1. Y6PdIn2 (P-62m), +3.6% shear strain between [1-100] and [11-20]: MACE-MPA-0 (machine-learned potential) energy relative to the unstrained structure 2.088 meV per atom, tangential stress 0.644 GPa
2. InSb (Cmcm), +0.5% biaxial strain in the (010) plane: HSE06 DOS within ~0.4 eV of EF 0.327 states/eV per atom
3. ZnWO4 (Pnc2): r2SCAN volume per atom 11 Å³ per atom; vs expt.: ZnWO4 (P2/c): volume = 11.07 Å³/atom (293 K, diffraction)
4. Ta3MoCo2Cu2 (P4mm): r2SCAN C44 84.87 GPa, max. atomic spin moment ms 1.257 μB